{"compound": "zinc cadmium oxide (ZnCd3O4)", "space_group": "Pm-3m, #221", "method": "PBEsol", "E_f [eV atom⁻¹]": -1.07}
{"compound": "tin oxide (SnO2)", "space_group": "P63mc, #186", "system": "2D sheet, 5 layers", "method": "rev-vdW-DF2", "remark": "doubtful", "mh* (harmonic average over directions) [mₑ]": 7.099}
{"compound": "Mg-Pt-Al compound MgPt2Al", "system": "(001) thin film, about 10 Å thick (on the ordered crystal's own axes)", "method": "optB88-vdW", "remark": "doubtful", "DOS within ~0.2 eV of EF [states/eV per atom]": 0.396}
{"compound": "CaHBr", "space_group": "P4/nmm", "system": "sheet, 2 layers", "method": "HSE06@PBE", "calculated bandgap [eV]": 5.53}
{"compound": "iron arsenide (FeAs2)", "space_group": "Pnnm, #58", "system": "(010) face, 9.0 Å film", "method": "WC", "remark": "doubtful: it includes the strain energy of another functional's geometry", "E_surf [J m-2]": 1.57}
{"compound": "SnGeN2", "space_group": "Ima2", "system": "(010) surface, 11.5 Å film", "method": "PBE", "remark": "doubtful: it includes the strain energy of another functional's geometry", "E_surf [J m-2]": 1.00}
{"compound": "hafnium titanium oxide (HfTiO4)", "space_group": "Pmn21, #31", "system": "(100) face, 5.8 Å film", "method": "PBE", "electron affinity χ [eV]": 3.58}
{"compound": "FeSi-type ZrSb", "system": "(001) face, 11.2 Å film", "method": "r2SCAN", "remark": "doubtful: it includes the strain energy of another functional's geometry", "E_surf [J m-2]": 1.09}
{"compound": "yttrium niobium oxide (YNbO4)", "space_group": "P21, #4", "experiment": "YNbO4 (C2/c): volume 12.22 Å³/atom (diffraction)", "method": "SevenNet-0+D3(BJ) (machine-learned potential)", "atomic volume [Å3/atom]": 12.2}
{"compound": "Sc3BIn", "space_group": "R-3m, #166", "method": "PBE", "remark": "doubtful", "DOS within ~0.4 eV of EF [states/eV per atom]": 0.830}
{"compound": "Ga2In4P3Sb2As", "space_group": "Cm, #8", "method": "HSE06", "calculated bandgap [eV]": 0.65}
{"compound": "GeSnO4", "space_group": "Cmmm, #65", "system": "(010) face, 10.0 Å film", "method": "PBEsol", "electron affinity χ [eV]": 6.80}